First-principles data

## tetragonal Cs<sub>2</sub>GeF<sub>2</sub>Cl<sub>4</sub> in No. 139
TASK results
theoretical largest energy gap near the Fermi level: 4.584 eV
theoretical energy gap between occupied and unoccupied states: 4.584 eV

## monoclinic Ge<sub>5</sub>Si in No. 4, (100) face, d<sub>slab</sub> = 11.8 Å, hydrogen termination
BLYP results
CBM depth below vacuum: 3.65 eV

## rhombohedral Hf<sub>2</sub>V<sub>3</sub>Fe in No. 166, neutral antisite Hf on the Fe sublattice, 24-atom supercell, referenced to the pure elements
r2SCAN-L results
formation energy: 2.16 eV

## monoclinic MgCd<sub>4</sub>SeTe<sub>4</sub> in No. 8
LDA results
hole effective mass (harmonic mean over directions): 0.176 m0

## NiAs-type PtSn, Zr substitutional on Sn, 1-in-16 replacement
HSE06 results
DOS within ~0.4 eV of E<sub>F</sub>: 0.290 states/eV per atom

## orthorhombic Mn<sub>5</sub>Ga<sub>6</sub> in No. 71, (001) face, 5.9 Å slab
LDA+SOC results
work function: 4.65 eV

## trigonal TiPtS<sub>4</sub> in No. 164, neutral S vacancy (site 1 of 4), cell size N<sub>atoms</sub> = 36
r2SCAN+D3(BJ) results
mean outward relaxation of the nearest neighbours around the defect: 0.343 Å
maximum host-atom displacement: 0.362 Å

## Rh5PtAl6 in C2/m
r2SCAN results
DOS within ~0.4 eV of E<sub>F</sub>: 0.314 states/eV per atom

## rhombohedral Zr<sub>8</sub>C<sub>3</sub>N<sub>4</sub>O in No. 166
HSE06 results
DOS within ~0.4 eV of E<sub>F</sub>: 0.222 states/eV per atom

## NbMo2Ir in Ama2
HSE06 results
DOS within ~0.4 eV of E<sub>F</sub>: 0.771 states/eV per atom

## hexagonal ScCu<sub>3</sub>Ga<sub>2</sub> in No. 194
LDA results
DOS within ~0.4 eV of E<sub>F</sub>: 0.363 states/eV per atom

## monoclinic CuH<sub>6</sub>N<sub>2</sub>Br in No. 15, Zn substitutional on Cu, 1-in-4 replacement
r2SCAN+D3(BJ) results
ΔE<sub>sub</sub>: 1.25 eV

## orthorhombic WSSe in No. 62
rMS-RPBEl results
remark: doubtful: it includes the strain energy of another functional's geometry
formation enthalpy: -0.56 eV/atom

## orthorhombic Rh<sub>2</sub>Ge in No. 62
PBEsol results
mean atomic volume: 13.7 Å^3/atom
experiment: volume = 13.73 Å³/atom (diffraction)

## monoclinic Sn<sub>3</sub>Ge<sub>4</sub> in No. 8, neutral Ge vacancy (site 2 of 8), 42-atom cell, Sn-rich growth conditions
rev-vdW-DF2 results
remark: doubtful: it includes the strain energy of another functional's geometry
formation energy: 0.57 eV

## tetragonal YTi<sub>2</sub>Rh<sub>2</sub> in No. 139, neutral Rh vacancy, cell size N<sub>atoms</sub> = 25
HSE06 results
DOS within ~0.4 eV of E<sub>F</sub>: 0.793 states/eV per atom